Computed values

We ran PBEsol on double perovskite strontium aluminum tantalate (biaxial ε_∥ = +2%, (110) plane) (remark: without LO-TO splitting) and found that its highest Γ-point phonon frequency is 827 cm^-1. Experiment gives unstrained WP2 (C2/m) a highest zone-centre phonon of 508 cm⁻¹ (single crystal, Raman scattering). We ran PBEsol on alpha-tungsten diphosphide (biaxial ε_∥ = +3%, (100) plane) (remark: without LO-TO splitting) and found that its highest Γ-point phonon frequency is 481 cm^-1.